DFT results

crystal & space group & system & theory & remark & result & measured \\
\hline
orthorhombic PdYMgSi2 & #22 & - & LAK & - & average DOS within approximately ±0.4 eV of the Fermi level 0.220 states/eV per atom & - \\
rhombohedral NiPrO3 & - & - & GGA-PBEsol & - & calculated density 7.733 g/cm³; average nearest-neighbor distance ⟨d_NN⟩ 1.998 Å; lattice parameter a 5.405 Å; unit-cell parameter c 12.61 Å; mean distance d_avg of the 9 nearest atoms from the Pr site 2.527 Å & a = 5.461, c = 13.132 Å (rhombohedral R-3c, 873 K, hexagonal axes) \\
tetragonal AlRh3 & #127 & - & vdW-DF3-opt2 & - & ΔH_f -0.5 eV atom⁻¹ & - \\
rhombohedral Zn4HgSTe4 & #160 & - & SOGGA & - & calculated energy gap 0.0 eV & - \\
monoclinic GaAlIn2As2Sb2 & #6 & +1.5% biaxial strain parallel to (001) & PET-OMAD-S (machine-learned potential) & - & lowest optical phonon frequency at Γ (imaginary shown as negative) 41.97 cm⁻¹ & - \\
tetragonal BiNaOTe & #129 & - & r²SCAN & - & ΔH_f -0.9 eV atom⁻¹ & - \\
monoclinic AlGa2P2As & #8 & - & PET-OMAD-S (machine-learned potential) & - & VRH shear modulus G 41.56 GPa; Young's modulus E in the Hill approximation 105.1 GPa; Poisson's ratio (Hill) 0.264; calculated Vickers hardness (empirical relation) 6.276 GPa; longitudinal wave velocity of the polycrystalline aggregate 5.698 km s⁻¹; S-wave velocity of the polycrystalline material 3.228 km s⁻¹ & - \\
hexagonal W3Zr3Ge2Si & #189 & - & HSE & - & average DOS within approximately ±0.2 eV of the Fermi level 0.667 states/eV per atom; VRH shear modulus G 88.34 GPa; Young's modulus E in the Hill approximation 229.7 GPa; elastic stiffness coefficient c11 298.4 GPa; elastic stiffness coefficient c12 139.0 GPa; elastic stiffness coefficient c13 147.6 GPa & - \\
rhombohedral HfMgO3 & #161 & - & r2SCANh & - & calculated energy gap 6.8 eV & - \\
hexagonal LiO & - & [0001]–[11-20] shear strain: +3% & r²SCAN & - & lowest optical phonon frequency at Γ (imaginary shown as negative) 134.6 cm⁻¹; direction-averaged optical dielectric constant 2.879; mean long-wavelength refractive index 1.697 & - \\
trigonal La3As2P & #164 & - & r²SCAN & - & lowest optical phonon frequency at Γ (imaginary shown as negative) 79.17 cm⁻¹ & - \\
Cs2Y2S3Te & P3m1 & - & GGA-PBEsol & - & m_h* (harmonic average over directions) 0.439 m0; VRH shear modulus G 24.12 GPa; Young's modulus E in the Hill approximation 60.49 GPa; elastic stiffness coefficient c11 71.38 GPa; elastic stiffness coefficient c12 24.83 GPa & - \\
Zr2Si3C5 & I-4m2 & on the lattice of Ti2Si3C5 & BEEF-vdW & - & average DOS within approximately ±0.2 eV of the Fermi level 0.104 states/eV per atom & - \\
orthorhombic ordered W0.75Mo0.25 & #65 & in the unit cell of W3Cr & r2SCAN+rVV10 & - & calculated energy gap 0.0 eV & - \\
monoclinic SnNiZr2 & #11 & - & r2SCAN+rVV10 & - & average DOS within approximately ±0.2 eV of the Fermi level 0.817 states/eV per atom & - \\
orthorhombic Zn6STe5 & #21 & - & r2SCANh & - & calculated lowest direct bandgap 2.234 eV & - \\
SnC2N4 & Pn-3m & - & vdW-DF3-opt2 & - & ΔH_f 0.4 eV atom⁻¹ & - \\
Ba2SrCaS4 & P2/m & - & GGA-PBEsol & - & ΔH_f -2.2 eV atom⁻¹ & - \\
trigonal Ti2N2Se & #164 & - & r²SCAN & - & mean atomic volume 13 Å3/atom & - \\
rhombohedral ordered AlP0.75Sb0.25 & #160 & - & GGA-PBEsol & - & calculated energy gap 0.0 eV & - \\
hexagonal AuCaAs & #187 & +4.5% [1-100] uniaxial strain, lateral dimensions fixed & r2SCAN+D3(BJ)-ATM+SOC & - & average DOS within approximately ±0.2 eV of the Fermi level 0.223 states/eV per atom; average v_F 3.975 10⁵ m/s; strain energy per atom 19.81 meV atom⁻¹; tension-positive uniaxial stress 5.971 GPa & - \\
ferroelectric NbLiO3 & #161 & -2% biaxial strain parallel to (0001) & r²SCAN & - & mean atomic volume 10 Å3/atom & unstrained NbLiO3 (R3c): volume 10.63 Å³/atom (293 K, diffraction) \\
orthorhombic BiIn2Al2AsSb2 & #42 & - & HSE & - & calculated energy gap 0.7 eV & - \\
cubic FeCaO3 & #221 & in the unit cell of SrFeO3 & HSE12 & - & calculated energy gap 0.0 eV & - \\
orthorhombic Pt2Nb3V3 & #25 & in the unit cell of Ta3Nb3Pt2 & HSE & - & average DOS within approximately ±0.2 eV of the Fermi level 0.427 states/eV per atom; spin polarization ratio near the Fermi energy 7.78 %; maximum site-projected spin moment 1.802 μB & - \\
Au2N2C2SO & Pm & +1% biaxial strain in the (001) plane & r2SCAN+D3(BJ) & without LO-TO splitting & highest optical phonon frequency at Γ 2264 cm⁻¹ & - \\
tetragonal In2CuAgS4 & #82 & - & HSE & - & mean atomic volume 23 Å3/atom & - \\
Ca4NAsTe & Cmcm & - & r²SCAN & - & static dielectric constant ε_0 27 & - \\
rhombohedral SnSc2O & #166 & - & GGA-PBEsol & - & elastic stiffness coefficient c13 73.08 GPa; elastic stiffness coefficient c33 199.7 GPa; elastic stiffness coefficient c44 53.49 GPa; direction-averaged Drude plasma frequency 4.935 eV; intraband plasma frequency ω_p (E ∥ ab) 5.716 eV; ⟨ρλ⟩ (orientational average) 12.58 10⁻¹⁶ Ω m² & - \\
Y2ScPt6Pd3 & C2/m & - & GGA-PBEsol & - & mean atomic volume 16 Å3/atom & - \\
rhombohedral NbHfP2 & #160 & - & HSE & - & average DOS within approximately ±0.2 eV of the Fermi level 0.488 states/eV per atom; average v_F 4.812 10⁵ m/s & - \\
rhombohedral W4V & #166 & - & r²SCAN & - & mean atomic volume 15 Å3/atom & - \\